Computed values

## ScSbSe₃ (space group No. 160), at 8 GPa
r2SCAN meta-GGA results
cell length a: 3.773 Å
lattice parameter c: 27.05 Å
D_calc: 6.029 g/cm^3
average distance from each atom to its closest neighbor: 2.631 Å
average nearest-neighbor distance at the 6-coordinate Sc site: 2.774 Å

## CuSe, sheet
DFT (PBEsol) results
E_f: -0.03 eV/atom

## CoNi (space group R-3m)
WC results
cell volume per atom: 10.4 Å3/atom

## ScInN2 (space group C2/m), -1.6% biaxial strain in the (001) plane
DFT (PBEsol) results
hole effective mass (harmonic mean over directions): 0.751 m0
E(ε) − E(0): 8.366 meV per atom
mean in-plane stress (negative in compression): -6.967 GPa

## TaTiV₂O₈ (space group No. 8)
DFT (PBEsol) results
average nearest-neighbor distance at the 6-coordinate Ta site: 1.988 Å

## SrMgS2 (space group P4/mmm)
DFT (PBEsol) results
lowest optical phonon frequency at Γ (imaginary shown as negative): -79.62 cm-1

## InGa2Al2P5 (space group Cm)
DFT-LDA results
remark: doubtful
conduction-band effective mass: 0.35 m0

## α-Mg₃Sb₂
r2SCAN meta-GGA results
cell volume per atom: 26.2 Å3/atom
expt.: volume 26.18 Å³/atom (diffraction)